DFT results

We ran r²SCAN+DMFT at 600 K with a fixed double counting, paramagnetic on AlV2Se4 in P21/m (double counting: fixed, kelvin: 600) and found that its PM-state E_gap (DMFT) is 0.0 eV, its largest long-lived local moment of the paramagnet along a single axis from dynamical mean-field theory is 2.75 μB and its largest single-axis instantaneous local moment from dynamical mean-field theory is 2.94 μB.

We ran HSE06 on beta-triberyllium dinitride and found that its calculated direct gap Eg^dir is 6.17 eV. In experiments on Be3N2 (Ia-3), the band gap is 3.8 eV (film, ellipsometry).

We ran HSE06 on TlLa11Nb4O28 in Pm and found that its calculated band gap is 3.44 eV.

When NiSn(BO₃)₂ in R3̄, #148 is calculated with r²SCAN, the atomic volume is 9.4 Å³/atom.